First-principles data

C40 MoSi₂
functional: PBEsol
volume: 13.2 Å³/atom
measured: MoSi2 (I4/mmm): volume 13.42 Å³/atom (diffraction)

Ba2Al7Sn (P-4m2), on the lattice of Ba2Al7Ge
functional: r2SCAN
phonon-limited resistivity at 300 K: 18.8 μΩ cm

h-BN (P63/mmc), started as P63/mmc
functional: QSGW
calculated smallest direct gap: 7.371 eV
measured: BN (hexagonal (layered), P63/mmc): smallest direct gap 6.42 eV (film, 300 K, photocurrent excitation spectroscopy)

tetragonal CaRh₂GaSi (I4mm, no. 107), external pressure of 15 GPa
functional: PBEsol
remark: without LO-TO splitting
top optical phonon: 436 cm-1

cubic TiRh₃ (Pm-3m, no. 221), uniaxial [001] strain of -3%
functional: PBEsol
lowest optical phonon at the zone centre (negative if imaginary): 167.5 cm⁻¹

BaRhGa (P4/nmm), on the lattice of SrRhGa
functional: HSE06
lowest optical phonon at the zone centre (negative if imaginary): 64.42 cm⁻¹

In2GaAlAs4 (P-4m2)
functional: PET-OMAD-S (machine-learned potential)
remark: without LO-TO splitting
top optical phonon: 348 cm-1

hexagonal Rb₂NaP (P6₃/mmc, no. 194)
functional: r2SCAN
mean electron mass: 0.17 m_e

orthorhombic W₂Co₃Al (Cmmm, no. 65)
functional: rVV10
density of states within about 0.2 eV of the Fermi level: 0.726 states/eV per atom

rhombohedral ordered In₀.₇₅Al₀.₂₅P (R3m, no. 160)
functional: DD-r²SCANH+SOC
calculated smallest direct gap: 2.018 eV
measured: In0.75Al0.25P (alloy, P63mc): band gap 2.05 eV (nanostructure, 300 K, cathodoluminescence)

rhombohedral CoNi₂Ag (R-3m, no. 166)
functional: rev-vdW-DF2
remark: doubtful: it includes the strain energy of another functional's geometry
energy of formation: 0.20 eV/atom

cubic SrF₂
functional: PBEsol
shear modulus (Hill average): 34.46 GPa
Young's modulus (Hill average): 89.44 GPa
elastic constant C11: 125.5 GPa
elastic constant C12: 47.81 GPa
elastic constant C44: 31.80 GPa
Poisson's ratio (Hill average): 0.298
measured: shear modulus 34.6 GPa (fluorite, 300 K, Hill average of single-crystal constants, ultrasonic pulse), Young's modulus 89 GPa, C11 124 GPa (single crystal), C12 43.05 GPa (fluorite, single crystal, 300 K, ultrasonic), C44 31.28 GPa (fluorite, single crystal, 300 K, ultrasonic), Poisson's ratio 0.29 (cubic, 293 K, polycrystal average from single-crystal data)

orthorhombic Ti₂TaGe₆ (C222, no. 21)
functional: AM05
volume: 15.6 Å³/atom

SrAgBi (P63mc)
functional: GAM
remark: doubtful: it relaxed to a cell whose proportions differ from the given one's by over 8%
calculated band gap: 0.00 eV

hexagonal ZrCuAl (P6₃/mmc, no. 194)
functional: HSE06
calculated band gap: 0.00 eV

rhombohedral Pb₃SiGe₄ (R3m, no. 160)
functional: r2SCAN
volume: 28.1 Å³/atom

tetragonal NbCoIrSi₂ (I-4m2, no. 119)
functional: r2SCAN
energy of formation: -0.54 eV/atom

rhombohedral ordered ZnS₀.₇₅Te₀.₂₅ (R3m, no. 160), uniaxial [0001] strain of -3%
functional: r2SCAN
lowest optical phonon at the zone centre (negative if imaginary): 40.58 cm⁻¹

rhombohedral Cd₂HgBe₂Te₅ (R3m, no. 160)
functional: HSE06
calculated band gap: 1.47 eV

rhombohedral Ag₃TaS₃Te (R3m, no. 160)
functional: PET-MAD-S 1.6 (machine-learned potential)
volume: 29.3 Å³/atom

TiMnRhGe (F-43m), -1.6% biaxial strain in the (001) plane
functional: LDA
remark: doubtful: the gap is so narrow that the bands may be crossed or inverted
calculated band gap: 0.03 eV

tetragonal CuHfP₂ (P4/nmm, no. 129)
functional: MS2
energy of formation: -0.68 eV/atom

rhombohedral CsCu₂RhCl₆ (R-3, no. 148), external pressure of 6 GPa
functional: HSE06
lattice constant a: 6.002 Å
lattice constant c: 21.91 Å
density: 4.196 g/cm³
mean distance to the nearest neighbour: 2.422 Å
mean distance from the Cu site to its 6 nearest neighbours: 2.495 Å

PtAuIn2 (P-3m1)
functional: r2SCAN
remark: doubtful
resistivity times mean free path, ρλ (mean over directions): 10.39 10⁻¹⁶ Ω m²
resistivity times mean free path, ρλ (along c): 17.17 10⁻¹⁶ Ω m²

triclinic Sn₄S₆TeSe (P1, no. 1)
functional: optB88-vdW
remark: doubtful: it includes the strain energy of another functional's geometry
energy of mixing from Sn2S3Se and Sn2S3Te in the P-1 structure: 9.838 meV/atom

tetragonal CaGeC (P4/nmm, no. 129)
functional: WC
remark: doubtful: it includes the strain energy of another functional's geometry
energy of formation: 0.13 eV/atom

cubic ordered Mg₀.₇₅Hg₀.₂₅S (P-43m, no. 215)
functional: vdW-DF-cx
elastic constant C44: 24.94 GPa
Poisson's ratio (Hill average): 0.364
longitudinal speed of sound in a polycrystal: 4.708 km/s
transverse speed of sound in a polycrystal: 2.179 km/s
elastic Debye temperature: 253.8 K

hexagonal SiC (P-6m2, no. 187), uniaxial [0001] strain of -2%
functional: GFN1-xTB (tight binding)
volume: 15.7 Å³/atom
measured: unstrained SiC (R3m): volume 10.33 Å³/atom (diffraction)

rhombohedral ordered Cd₀.₇₅Zn₀.₂₅Se (R3m, no. 160), external pressure of 1 GPa
functional: r²SCAN+D3(BJ)
calculated smallest direct gap: 1.106 eV

NiAs-type CrTe
functional: HSE06
volume: 23.7 Å³/atom
measured: volume 21.31 Å³/atom (diffraction)

hexagonal LaPtZn (P-6m2, no. 187)
functional: HSE06
lowest optical phonon at the zone centre (negative if imaginary): 68.31 cm⁻¹

K3In2I5 (C2/m)
functional: r2SCAN
volume: 44.0 Å³/atom